Q: What does PBE give for AlGa2SbAs2 (P3m1)?
A: The volume is 26 A^3/atom.

Measurements on BaTiO3 (P4mm) find a volume of 12.86 Å³/atom (diffraction).
Task: estimate the rigid-ion Morse (force field) result for tetragonal BaTiO3 (P4mm) (remark: doubtful).
Answer: volume 13 A^3/atom

Experimentally, GaSe (P63/mmc) has a volume of 24.13 Å³/atom (diffraction).
Task: estimate the r²SCAN+D3(BJ) result for gamma-gallium selenide (R3m).
Answer: volume 24 A^3/atom

Q: What does MACE-MPA-0 (machine-learned potential) give for GeSnSTe (P4/mmm) (at 1 GPa)?
A: The volume is 26 A^3/atom.

Q: What does PBE give for NiP2S4 (C2/m)?
A: The volume is 19 A^3/atom.

Q: What does PBEsol give for Co6TiGe6 (P6/mmm)?
A: The volume is 12 A^3/atom.

Q: What does PBE give for Pb2SbTaO6 (Pmm2) (at 1.5 GPa)?
A: The volume is 17 A^3/atom.

Q: What does PBEsol give for SnAg (Pm-3m)?
A: The volume is 21 A^3/atom.

Measurements on ZnTe (P63mc) find a volume of 27.59 Å³/atom (diffraction).
Q: What does PBEsol give for wurtzite zinc telluride?
A: The volume is 28 A^3/atom.

Task: estimate the PBEsol result for Sn3CuAu2 (P-3m1) (-0.75% uniaxial strain along [0001]).
Answer: volume 21 A^3/atom

Q: What does r2SCAN give for Al3Mn (Pm-3m) (remark: doubtful)?
A: The volume is 15 A^3/atom.

Q: What does PBE give for Cu3Mg3Sb4 (P-43m)?
A: The volume is 25 A^3/atom.

Q: What does WC give for ZrTaN2 (P-6m2)?
A: The volume is 13 A^3/atom.

Q: What does MACE-MPA-0 (machine-learned potential) give for Cs2ZrBr3I3 (R3m) (+2% biaxial strain in the (0001) plane)?
A: The volume is 46 A^3/atom.

Task: estimate the PBEsol result for Al2GaBP4 (P3m1).
Answer: volume 18 A^3/atom

Task: estimate the PBE+D4 result for Ag2K3Rb3O2 (Pmmm).
Answer: volume 33 A^3/atom